Simulation summary

| crystal | symmetry | system | theory | remark | V/N [Å³/atom] | measured |
|---|---|---|---|---|---|---|
| In4Pb | C2/m | - | SG4 | - | 26.4 | - |
| TaAu5 | C2/m | - | EAM (force field) | doubtful: it relaxed to a cell whose proportions differ from the given one's by over 8% | 17.4 | - |
| ordered CsAgSe0.5Te0.5 | P4mm | - | DFT-LDA | - | 29.8 | - |
| In4Sb3N | P-43m | - | r2SCAN meta-GGA | - | 29.2 | - |
| ZrNbSe4 | I-4m2 | -0.5% uniaxial strain along [001] | r2SCAN meta-GGA | - | 24.1 | - |
| AgZnIn | F-43m | - | HSE06 hybrid DFT | - | 21.5 | - |
| NaAlSe2 | R-3m | - | DFT (PBEsol) | - | 20.7 | NaAlSe2 (C2/c): volume = 24.88 Å³/atom (diffraction) |
| InBSb2 | P-4m2 | -1% uniaxial strain along [100] | DFT (PBEsol) | - | 25.2 | - |
| antiperovskite Sr3PbO | Pm-3m | -1% biaxial strain in the (110) plane | PET-OMAD-S (machine-learned potential) | - | 26.4 | unstrained Sr3PbO (Pm-3m): volume = 27.32 Å³/atom (diffraction) |
| zinc-blende CdTe | F-43m | +1.5% uniaxial strain along [110] | Stillinger-Weber (force field) | - | 34.2 | unstrained CdTe (F-43m): volume = 34.01 Å³/atom (diffraction) |
| ZrSnS2Se2 | Pm | - | r²SCAN+rVV10 | - | 24.8 | - |
| Ge2N2O | I4/mmm | - | SevenNet-l3i5 (machine-learned potential) | - | 13.6 | Ge2N2O (Cmc21): volume = 13.68 Å³/atom (diffraction) |